Calculated properties

Formula; Space group; System; Functional; Remark; net spin moment [μB/atom]; experiment
Na2LiNi3O6; P-1; -1.5% biaxial strain in the (010) plane; DFT (PBEsol); -; 0.25; -
SbVTe4; -; sheet, +1.5% uniaxial strain in its plane, at right angles to a shortest lattice vector; DFT (PBE); -; 0.17; -
trigonal hafnium zirconium vanadium sulfide (HfZrVS6); P3m1, #156; -; DFT (PBEsol); -; 0.12; -
tetragonal Mn-Fe-Ni compound MnFeNi6; P4/mmm, #123; +3% uniaxial strain along [001], other dimensions held; DFT-LDA; -; 1.16; -
LiMn3Ni2O8; Imm2; -; r2SCAN meta-GGA; -; 1.00; -
hexagonal Co-Pt compound CoPt; P-6m2, #187; on the lattice of CoCu; WC; -; 1.00; unstrained CoPt (P4/mmm): saturation moment per atom = 1.2 μB (magnetization)
orthorhombic Ti-Fe-Pt-Ni compound TiFePtNi; Pmmm, #47; on the lattice of MnFePtNi; DFT-LDA; -; 0.39; -
cubic cobalt aluminum oxide (Co2AlO4); Fd-3m, #227; -; DFT (PBE); -; 1.00; -
orthorhombic CrGeTe2; Pnnm, #58; +0.8% biaxial strain in the (001) plane; DFT (PBE); -; 1.00; -
ZrNbTi2O8; C222; +1.6% biaxial strain in the (010) plane; DFT-LDA; -; 0.00; -
orthorhombic cadmium chromium germanide (Cd2CrGe2); Imm2, #44; -; DFT (PBEsol); -; 0.72; -
W2V2Se3Te5; P3m1; spins alternating (0001) planes; DFT (PBE); -; 0.00; -
triclinic lithium nickel tungsten oxide (Li2NiW2O8); P-1, #2; +2% biaxial strain in the (010) plane; mBJ; -; 0.15; -
Tl5VF9; Pmc21; -; PBE+U; -; 0.07; -
VAlO3; R3c; spins ferromagnetic; HSEsol; -; 0.40; -
orthorhombic potassium cobalt nickel oxide (K3CoNiO4); Cmcm, #63; -; PBE+U; -; 0.22; -
CrAsS4; -; sheet; LDA+U; not the ground state; 0.50; -
rhombohedral sodium chromium selenide (NaCrSe2); R-3m, #166; +1.5% uniaxial strain along [1-100], other dimensions held; DFT (PBEsol); -; 0.75; unstrained NaCrSe2 (R-3m): saturation moment per atom = 0.75 μB (single crystal, in a saturating field, 2 K, SQUID magnetometry)
orthorhombic Fe-Co-Pt compound Fe2CoPt; Cmmm, #65; on the lattice of Fe2CoNi; DFT (PBEsol); doubtful; 1.64; -
NaAlCrO4; P213; -; PBE+U; -; 0.29; -
Mn3Co2Ni; P4/mmm; +1.6% biaxial strain in the (001) plane; DFT (PBEsol); -; 2.10; -
cubic Mo-Al compound MoAl2; Fm-3m, #225; -; DFT (PBEsol); doubtful; 0.20; -
tetragonal strontium vanadium manganese oxide (Sr4VMn2O10); I4/mmm, #139; -; PBE+U; -; 0.41; -
tetragonal hafnium vanadium nitride (HfVN2); P4/mmm, #123; spins ferromagnetic; DFT-LDA; -; 0.00; -